Task: estimate the r2SCAN+D3 result for Na2B8O13 [P21/c].
Answer: lattice parameter along the a axis 8.308 Å, lattice parameter b 17.687 Å, lattice parameter c 6.464 Å and lattice angle β 98.76 degrees

Q: What does hybrid DFT (HSE06) give for half-Heusler LaPdBi?
A: The isotropic shear modulus is 37.0 GPa, the effective isotropic Young modulus Y is 95.5 GPa, the aggregate Poisson's ratio is 0.290, the second-order elastic constant C11 is 134 GPa, the second-order elastic constant C12 is 46.7 GPa and the second-order elastic constant C13 is 46.7 GPa.
In the lab, LaPdBi (F-43m) shows a Young's modulus of 83 GPa (half-Heusler, polycrystal, PEM).

Q: What does vdW-DF3-opt2 give for β′-CuZn?
A: The isotropic shear modulus is 31.9 GPa, the effective isotropic Young modulus Y is 88.1 GPa, the aggregate Poisson's ratio is 0.381, the second-order elastic constant C11 is 130 GPa, the second-order elastic constant C12 is 120 GPa and the second-order elastic constant C13 is 120 GPa.
In the lab, it shows a shear modulus of 36.9 GPa (298 K, Hill average of single-crystal elastic constants, ultrasonic), a Poisson's ratio of 0.356 (298 K, adiabatic, Hill average of single-crystal elastic constants, ultrasonic), a C11 of 129.1 GPa (bcc, single crystal, ordered) and a C12 of 109.7 GPa (experiment). In the lab, CuZn (bcc) shows a Young's modulus of 98.067 GPa (polycrystal).

Q: What does revPBE+D3 give for WCl6 [R-3]?
A: The calculated direct band gap is 1.71 eV.

Task: estimate the r2SCAN0 result for RbTiO(PO4) [Pna21].
Answer: bulk modulus B0 96 GPa

Task: estimate the r2SCAN+D4 result for La₃S₄ [I4̄3d].
Answer: bulk modulus B0 82 GPa
As measured, it has a bulk modulus of 74 GPa.

Q: What does r2SCAN+rVV10 give for Bi₂Fe₄O₉ [Pbam]?
A: The formation energy per atom is -1.6 eV per atom.

Task: estimate the HSE06+D3 result for B2 HfCo.
Answer: magnetic moment 0.5 μ_B/atom

Q: What does rev-vdW-DF2 give for wurtzite cadmium sulfide?
A: The bulk modulus B0 is 57 GPa.
When CdS (P63mc) is measured, the bulk modulus is 59 GPa (hexagonal, 293 K, polycrystal average from single-crystal data).

Task: estimate the DD-RSH-CAM with spin-orbit coupling result for KInS₂ [C2/c] (r2SCAN+rVV10 optimized structure).
Answer: calculated band gap 4.2 eV

Task: estimate the revPBE result for double perovskite Ca₂AlNbO₆.
Answer: lattice parameter along the a axis 5.435 Å, lattice parameter b 5.508 Å, lattice parameter c 9.434 Å and lattice angle β 125.07 degrees
In the lab, it shows a = 5.378, b = 5.416 Å (diffraction, on the paper's own axes).

Task: estimate the RPBE result for AlB2-type magnesium diboride (remark: without LO-TO splitting).
Answer: highest optical phonon frequency at Γ 677 cm⁻¹

Task: estimate the DFT (r2SCAN) result for CsCdInTe₃ [C2/c].
Answer: volume 41 Å³ per atom
Measurements on it find a volume of 39.58 Å³/atom (293 K, diffraction).

Q: What does r2SCAN0 give for Na₂In₂GeSe₆ [Cc] (r2SCAN+rVV10 optimized structure)?
A: The calculated band gap is 3.3 eV.
When Na2In2GeSe6 (Cc) is measured, the optical gap is 2.47 eV (at an unstated temperature).

Task: estimate the B3LYP result for rhombohedral cesium germanium iodide (remark: it relaxed far from the starting structure).
Answer: calculated direct band gap 2.55 eV
When it is measured, the band gap is 1.6 eV.

Task: estimate the hybrid DFT (HSE06) result for Ru₂VSi [Fm3̄m].
Answer: calculated band gap 0.0 eV

Q: What does revPBE give for Rh2VSn [I4/mmm] (remark: in its own antiferromagnetic order)?
A: The magnetic moment is 0.0 μ_B/atom.

Q: What does r2SCAN+rVV10 give for Li₂SO₄·H₂O [P2₁]?
A: The volume is 10 Å³ per atom.
Experiment gives it a volume of 10.33 Å³/atom (diffraction).

Q: What does DFT (LDA) give for La₃Ni [Pnma]?
A: The formation energy per atom is -0.2 eV per atom.
In the lab, it shows a formation enthalpy of -52.1 kJ/mol.

Q: What does DFT (LDA) give for Heusler Ni₂MnIn?
A: The lattice parameter along the a axis is 5.878 Å.
As measured, it has a = 6.071 Å (L2_1, X-ray diffraction).

Q: What does GLLB-SC give for AgBiP₂S₆ [P1̄] (r2SCAN+rVV10 optimized structure)?
A: The calculated direct band gap is 2.62 eV.
When AgBiP2S6 (P-1) is measured, the band gap is 1.7 eV (powder, 295 K, diffuse reflectance).

Task: estimate the vdW-DF2 result for LuIr2 [Fd-3m].
Answer: volume 19 Å³ per atom
In the lab, it shows a volume of 17.30 Å³/atom (diffraction).

Task: estimate the RPBE result for Nd₁₀OSe₁₄ [I4₁/acd].
Answer: lattice parameter along the a axis 15.932 Å and lattice parameter c 21.056 Å
Experiment gives it a = 15.598, c = 20.629 Å (293 K, diffraction).

Task: estimate the BEEF-vdW result for cubic iron(II,III) oxide.
Answer: second-order elastic constant C33 222 GPa, second-order elastic constant C44 57.7 GPa and second-order elastic constant C66 57.7 GPa
When it is measured, the C44 is 98.7 GPa (magnetite, spinel, single crystal, 298 K).